Computed values

[HSE06] Ca2CuF8 in C2/m, +1% biaxial strain in the (010) plane: magnetic moment = 0.09 μB/atom
[HSE06] UIr in #14, uniaxially strained by +4.5% along [010]: magnetic moment = 1.01 μB/atom [experiment: unstrained UIr (P21/c): saturation moment per atom 0.25 μB (2 K, magnetisation along the easy axis)]
[PBEsol] Fe2PtNi5 in #65, +1.5% biaxial strain in (001), no Poisson relaxation: magnetic moment = 1.19 μB/atom
[r2SCAN] Pd9Ni2Se in #123, using the Pd9Ni2Te cell parameters (remark: doubtful): magnetic moment = 0.39 μB/atom
[TM] Nb2VSnSe8 in #156: magnetic moment = 0.10 μB/atom
[r2SCAN] CrRhPtPd in #99, biaxially strained by -1.5% in the (100) plane: magnetic moment = 0.00 μB/atom
[LDA] Mn4CuAl5 in #123: magnetic moment = 0.84 μB/atom
[WC] FeIn2 in #70 (remark: not the ground state): magnetic moment = 0.60 μB/atom
[rev-vdW-DF2] VSe2 in #160: magnetic moment = 0.12 μB/atom
[PBEsol+SOC] B2 NpSe: magnetic moment = 2.12 μB/atom
[HSE06] fct CoPt: magnetic moment = 1.23 μB/atom [experiment: net moment 1.2 μB/atom]
[HSE06] MnCo2Sn in #225, biaxially strained by +1.5% in the (111) plane: magnetic moment = 1.57 μB/atom [experiment: unstrained MnCo2Sn (Fm-3m): saturation moment per atom 1.27 μB (saturation magnetisation)]
[PBEsol] Ni12In2AlGa in #139, biaxially strained by -1.6% in the (001) plane: magnetic moment = 0.17 μB/atom
[OFR2] BaRuO4 in #141: magnetic moment = 0.00 μB/atom
[v2-sregTM] VHfTaS6 in #146: magnetic moment = 0.22 μB/atom
[LDA] CrCoFe6 in #139 (remark: doubtful): magnetic moment = 1.60 μB/atom